DFT results

MgZn2O3 in P3m1, +0.75% biaxial strain in the (0001) plane
functional: vdW-DF-cx
calculated direct gap E$_{g}$,dir: 1.380 eV
measured: MgZn2O3 (alloy, P63mc): band gap = 3.99 eV (film, optical transmission)